Computed values

Q: What does DFT-r2SCAN give for Ti2Fe3Al (space group P4/mmm)?
A: The volume is 12.3 Å³ per atom.

Task: estimate the r2SCAN+rVV10 result for La4PSe3 (space group Cmmm).
Answer: volume 28.0 Å³ per atom

Task: estimate the DFT-r2SCAN result for Y2AlSnC (space group P4/mmm).
Answer: volume 20.3 Å³ per atom

Task: estimate the DFT-r2SCAN result for SrPd5Au7 (space group Imm2).
Answer: volume 18.1 Å³ per atom

Task: estimate the DFT-r2SCAN result for Hf2Au6In (space group C2/m).
Answer: volume 18.6 Å³ per atom

Measurements on BaZnFeF7 (P21/c) find a volume of 13.37 Å³/atom (293 K, diffraction).
Task: estimate the r2SCAN+U result for BaZnFeF7 (space group P21/c).
Answer: volume 13.2 Å³ per atom

Task: estimate the DFT-r2SCAN result for TlCaGaO4 (space group Cmcm).
Answer: volume 14.1 Å³ per atom

Task: estimate the DFT-r2SCAN result for Y12ZrIn3 (space group P4/mmm).
Answer: volume 29.4 Å³ per atom